According to GW (G₀W₀@PBE), half-Heusler TiCoSb (space group F-43m) (at 8 GPa) has a calculated E_g of 1.41 eV. According to DFT (PBEsol), half-Heusler hafnium nickel tin (space group F-43m) (at a pressure of 12 GPa) has a calculated E_g of 0.42 eV. In the lab, HfNiSn (F-43m) shows a band gap of 0.49 eV (roughly, above 200 K, from the activation of conduction, on a single crystal). According to GW (G₀W₀@LDA), T2-MgAl2C2 (space group P-3m1) (at 8 GPa) has a calculated E_g of 2.47 eV. At the HSE06@PBE level, SrCd2P2 (space group C2/m) shows a calculated E_g of 1.55 eV. In the lab, SrCd2P2 (P-3m1) shows a band gap of 1.29 eV (a direct gap, at 298 K, by photoluminescence, on a powder). According to DFT (r2SCAN), Ti2TaC2N (space group P-3m1) has a calculated E_g of 0.00 eV. According to TPSS, InGa2AlP4 (space group I-42m) has a calculated E_g of 1.65 eV. According to PBEsol+D3(BJ), KAlSi (space group F-43m) has a calculated E_g of 0.61 eV. At the PBE0@PBE level, rock-salt KCl (space group Fm-3m) shows a calculated E_g of 7.32 eV. As measured, it has a band gap of 8.5 eV (rock-salt, approximate). According to DFT (LDA), hcp magnesium (at a pressure of 2 GPa) has a calculated E_g of 0.00 eV. In experiments on Mg (hex, P63/mmc) at ambient pressure, the band gap is 0 eV (a metal, no gap). According to B3LYP, Cd2ZnSeTe2 (space group I-4m2) has a calculated E_g of 1.80 eV. At the DFT (PBEsol) level, HfRuNiSi2 (space group I-4m2) shows a calculated E_g of 0.00 eV. At the HSE06@PBE level, CdCl2-type cadmium bromide (space group R-3m) (at a pressure of 2 GPa) shows a calculated E_g of 3.75 eV. Experimentally, CdBr2 (R-3m) at ambient pressure has a band gap of 4.47 eV. At the HSE06@PBE level, MgCdGe2O6 (space group R3) shows a calculated E_g of 4.19 eV. According to DFT (PBEsol), calcium cyanamide (space group R-3m) (-0.75% biaxial strain parallel to (0001)) has a calculated E_g of 3.59 eV. At the HSE03 level, wurtzite beryllium oxide (space group P63mc) shows a calculated E_g of 9.25 eV. As measured, it has a band gap of 10.6 eV (wurtzite). At the hybrid DFT (HSE06) level, alpha-calcium fluoride (at a pressure of 2 GPa) shows a calculated E_g of 9.63 eV. In experiments on CaF2 (Fm-3m) at ambient pressure, the band gap is 11.8 eV (indirect). According to DFT (LDA), Pt2Ge3 (space group P-3m1) has a calculated E_g of 0.00 eV. At the GW (G₀W₀@PBEsol) level, zinc-blende GaAs (space group F-43m) (at 6 GPa) shows a calculated E_g of 1.62 eV. As measured, GaAs (F-43m) at ambient pressure has a band gap of 1.42 eV (300 K, bulk). According to DFT (LDA), Mg3ZnO4 (space group Pm-3m) has a calculated E_g of 2.45 eV. At the HSE06@PBE level, RbLuSe2 (space group R-3m) shows a calculated E_g of 2.78 eV. At the DFT (PBE) level, MgZnO2 (space group P-6m2) shows a calculated E_g of 1.19 eV. When Mg0.5Zn0.5O (alloy) is measured, the band gap is 4.5 eV (film, metastable solid solution). At the DFT (PBE) level, Ba4S3O (space group Pm-3m) shows a calculated E_g of 1.47 eV. According to GLLB-SC, In2AlN3 (space group P-3m1) (-2.4% [0001] uniaxial strain) has a calculated E_g of 2.19 eV. According to DFT (LDA), L12 Ag3Mg (space group Pm-3m) has a calculated E_g of 0.00 eV. At the GW (G₀W₀@PBE) level, rock salt sodium fluoride (+1% [111] uniaxial strain) shows a calculated E_g of 10.52 eV. Measurements on unstrained NaF (Fm-3m) find a band gap of 11.5 eV. At the DFT (PBEsol) level, TiAgIr2 (space group P4/mmm) shows a calculated E_g of 0.00 eV. At the rev-vdW-DF2 level, ScCuS2 (space group P3m1) shows a calculated E_g of 0.89 eV. As measured, ScCuS2 (P3m1) has a band gap of 1.8 eV (optical absorption). At the DFT (PBE) level, Al2NP (space group P-4m2) shows a calculated E_g of 0.00 eV. According to GW (G₀W₀@PBE), zinc blende ZnSe (at a pressure of 1.5 GPa) has a calculated E_g of 2.23 eV. Measurements on ZnSe (F-43m) at ambient pressure find a band gap of 2.8 eV (0 K). At the GW (G₀W₀@PBE) level, rock salt calcium sulfide (space group Fm-3m) shows a calculated E_g of 4.04 eV. In the lab, it shows a band gap of 4.52 eV (cubic, single crystal, indirect, optical absorption). According to PBEsol+D3, MgCdSe2 (space group P-4m2) has a calculated E_g of 1.42 eV. At the HSE06@PBE level, Al4Sb3P (space group P-43m) shows a calculated E_g of 1.47 eV.